First-principles data

Q: What does HSE12 give for Ca3YLu2Co6 [Cmmm]?
A: The computed electronic band gap is 0.00 eV.

Task: estimate the PET-MAD-S 1.6 (machine-learned potential) result for Ta₃W₂Ru [P3m1, #156].
Answer: atomic volume 16.4 Å³/atom

Task: estimate the DFT-PBEsol result for PtPdSi₄ [P4/mmm, #123].
Answer: density of states within about 0.2 eV of the Fermi energy 0.332 states/eV per atom

Q: What does DFT (LDA) give for In5P4As [Imm2] (remark: doubtful: the gap is so narrow that the bands may be inverted)?
A: The electron band mass is 0.02 m0.

Task: estimate the DFT-PBEsol result for BaNiSn₃ [I4mm, #107].
Answer: E_f -0.55 eV/atom

Q: What does DFT-r2SCAN give for ThCr2Si2-type LaCo₂P₂ (at 4 GPa)?
A: The atomic volume is 15.4 Å³/atom.

Q: What does DFT-HSE06 give for GaP [Fm3̄m, #225] (lattice fixed to that of InP)?
A: The density of states within about 0.2 eV of the Fermi energy is 0.539 states/eV per atom and the Fermi-surface average of vF is 9.154 10⁵ m/s.

Q: What does DFT-PBEsol give for CaMgAgY [F4̄3m, #216] (ε = +3.6% along [110], all other strain components zero)?
A: The min. optical phonon freq. at Γ (imag. as negative) is 53.02 cm^-1.

Task: estimate the HSE06+D3(BJ) result for 1T-PtS₂ (at 6 GPa).
Answer: atomic volume 15.4 Å³/atom
When PtS2 (P-3m1) at ambient pressure is measured, the volume is 18.26 Å³/atom (diffraction).

Q: What does BEEF-vdW give for Na₂Sn₂O₅ [C2/m, #12]?
A: The computed electronic band gap is 1.30 eV.

Q: What does PET-MAD-S 1.6 (machine-learned potential) give for HfMo₂VC₄ [I4/mmm, #139]?
A: The E_f is -0.35 eV/atom.

Task: estimate the DFT-r2SCAN result for wurtzite AlP [P63mc] (+1.6% biaxial strain in the (0001) plane).
Answer: atomic volume 21.0 Å³/atom

Q: What does DFT-HSE06 give for PdAgNiSn₂ [P3m1, #156] (remark: without LO-TO splitting)?
A: The highest optical phonon frequency at Γ is 204 cm^-1.

Q: What does HSE06+D3 give for SbF₃ [Ama2, #40]?
A: The computed direct gap Eg,dir is 6.098 eV.

Task: estimate the r²SCAN+D3(BJ) result for CdZn₅S₄Se₂ [P3m1, #156] ([0001], [112̄0] shear strain component = +6.75%).
Answer: orientationally averaged electronic relative permittivity εr,∞ 5.798 and long-wavelength refractive index n∞ averaged over polarisation directions 2.408

Q: What does DFT-r2SCAN give for CaWS4 [I41/a] (remark: doubtful)?
A: The low-frequency dielectric constant is 20.2.

Task: estimate the SCAN0 result for ordered MgGe₀.₅Si₀.₅P₂ [I4̄, #82] (lattice fixed to that of Mg₂SnSiP₄).
Answer: computed electronic band gap 3.17 eV

Task: estimate the optB86b-vdW result for IBr [Cmcm, #63] (remark: doubtful: it relaxed to a cell whose proportions differ from the given one's by over 8%).
Answer: min. optical phonon freq. at Γ (imag. as negative) 34.15 cm^-1

Q: What does r²SCAN+rVV10 give for ordered Rb₀.₅K₁.₅O [P4̄m2, #115]?
A: The computed direct gap Eg,dir is 2.011 eV.

Task: estimate the SevenNet-l3i5 (machine-learned potential) result for LuScSe₂O₆F₂ [Pm, #6] (remark: doubtful: the cell is unstable against strain in DFT).
Answer: bulk modulus K 72 GPa

Task: estimate the DFT-HSE06 result for Sc₄As₃S [Cmmm, #65].
Answer: atomic volume 19.7 Å³/atom

Q: What does DFT-PBEsol give for PbHgSSe [P3m1] (remark: doubtful)?
A: The low-frequency dielectric constant is 31.2.

Q: What does PBEsol on HSE06 bands + SOC give for CaBeAsH [P3m1, #156] (remark: doubtful)?
A: The 300 K hole mobility μp, avg. over crystal directions is 141.8 cm²/(V s) and the basal-plane hole mobility at 300 K is 156.8 cm²/(V s).

Q: What does DFT (LDA) give for Y₃AlN [Pm3̄m, #221]?
A: The bulk modulus K is 101 GPa.